At the MACE-MPA-0 (machine-learned potential) level, cubic NaHg2 in Fd-3m, no. 227 (under 2.5 GPa) shows a volume per atom of 25.0 A^3/atom. Measurements on NaHg2 (P6/mmm) at ambient pressure find a volume of 23.58 Å³/atom (diffraction).

At the DFT-PBE level, rhombohedral ordered ZrCoAs0.5Sb0.5 in R3m, no. 160 (remark: without LO-TO splitting) shows a highest optical phonon frequency at Γ of 255 cm-1.

At the SevenNet-0 (machine-learned potential) level, rhombohedral NaLa2FeO6 in R-3, no. 148 ((11-20)-plane biaxial strain: +2%) shows an E_strained − E_unstrained of 1.455 meV atom⁻¹ and a mean biaxial stress (tension positive) of 1.363 GPa.

At the WC level, rhombohedral Nb3V3Sn2 in R32, no. 155 shows a volume per atom of 16.8 A^3/atom.

According to DFT-PBEsol, trigonal In2AlAsSb2 in P3m1, no. 156 ((0001)-plane biaxial strain: +0.8%) has a lattice constant a of 4.449 angstrom, a unit-cell parameter c of 10.82 angstrom, a crystallographic density D_x of 5.148 g/cc, an average distance from each atom to its closest neighbor of 2.691 angstrom, a shortest bond length from As to its first coordination sphere of 2.641 angstrom and a maximum distance from As to its first-shell neighbors of 2.650 angstrom.

At the DFT-r2SCAN level, orthorhombic WTaIrPt in Pmm2, no. 25 (under 12 GPa) shows a volume per atom of 15.0 A^3/atom.

According to DFT-PBEsol, NiAs-type PdBi (lattice fixed to that of PdTe) has a min. optical phonon freq. at Γ (imag. as negative) of 103.6 cm-1.

According to DFT-PBE, SnC in P3m1 has a computed smallest direct gap of 0.992 eV.

According to MACE-MPA-0 (machine-learned potential), trigonal Ni4Cu3Al7 in P3m1, no. 156 has an isotropic shear modulus μ (Hill approximation) of 26.89 GPa, a Hill-averaged Young's modulus of 74.66 GPa, a stiffness matrix element C11 of 177.4 GPa, a stiffness matrix element C12 of 102.8 GPa, a stiffness matrix element C13 of 70.08 GPa and a stiffness matrix element C33 of 168.4 GPa.

According to RPBE, tetragonal ordered Hf0.5Zr0.25Ti0.25S2 in I-42m, no. 121 (remark: doubtful: it includes the strain energy of another functional's geometry) has an E_f of -1.15 eV/atom.

According to WC, rhombohedral BaTiO3 in R3m (+0.8% biaxial strain in the (10-10) plane) (remark: doubtful) has a directionally averaged hole effective mass (harmonic mean) of 1.181 m_0.

According to DFT (LDA), a sheet of NiSnO2Cl2 (-0.75% uniaxial strain along a shortest lattice vector) has a total magnetic moment per atom of 0.33 μB/atom.

According to PBEsol+D3, scheelite-type KO4I has a computed energy gap of 1.88 eV.

According to DFT-PBE, cubic ordered Sc0.75In0.25N in Pm-3m, no. 221 ((001)-plane biaxial strain: -1.6%) has a directionally averaged hole effective mass (harmonic mean) of 0.537 m_0, an E_strained − E_unstrained of 7.798 meV atom⁻¹ and a mean biaxial stress (tension positive) of -6.612 GPa.

According to PET-OMAD-S (machine-learned potential), In2Ga3P5 in R3m (at 4 GPa) has a volume per atom of 21.1 A^3/atom.

At the DFT-PBEsol level, K2NaAlF6 in Fm-3m (remark: without LO-TO splitting) shows a highest optical phonon frequency at Γ of 574 cm-1. As measured, K2NaAlF6 (Fm-3m) has a highest zone-centre phonon of 590 cm⁻¹ (infrared band).

According to PET-MAD-S 1.6 (machine-learned potential), cubic AgCu2Sb in F-43m, no. 216 (under 4 GPa) (remark: without LO-TO splitting) has a highest optical phonon frequency at Γ of 140 cm-1.

At the DFT-PBEsol level, CdSnO3 in C2/m (-1.2% biaxial strain in the (001) plane) shows an E_strained − E_unstrained of 1.729 meV atom⁻¹ and a mean biaxial stress (tension positive) of -1.463 GPa.

According to DFT-PBEsol, orthorhombic BC2As in Pmm2, no. 25 (+2% biaxial strain in (100), no Poisson relaxation) has a density of states N(E) averaged over approximately E_F ± 0.2 eV of 0.028 states/eV per atom, an E_strained − E_unstrained of 14.30 meV atom⁻¹ and a mean biaxial stress (tension positive) of 12.04 GPa.

According to DFT (LDA), monoclinic Ag2In3 in C2/m, no. 12 (under 1 GPa) (remark: doubtful: the k-mesh, or the interpolation on it, may be too coarse) has a density of states N(E) averaged over approximately E_F ± 0.2 eV of 0.353 states/eV per atom.

At the rSCAN level, trigonal ordered Ge0.5Sn0.5VC in P3m1, no. 156 (remark: doubtful: it includes the strain energy of another functional's geometry) shows an E_f of 0.29 eV/atom.

According to DFT-PBE, monoclinic Mg2CdGe3O6 in Cm, no. 8 (under 6 GPa) has a computed energy gap of 1.02 eV.

According to SevenNet-0 (machine-learned potential), TaRhCo2 in P4/mmm has an E_f of -0.32 eV/atom.

According to DFT-PBE, cubic MnFeNi6 in Fm-3m, no. 225 has a density of states N(E) averaged over approximately E_F ± 0.2 eV of 0.739 states/eV per atom, a spin polarization near E_F of -39.11 %, an isotropic shear modulus μ (Hill approximation) of 98.22 GPa, a Hill-averaged Young's modulus of 250.9 GPa, a stiffness matrix element C11 of 269.6 GPa and a stiffness matrix element C12 of 146.7 GPa.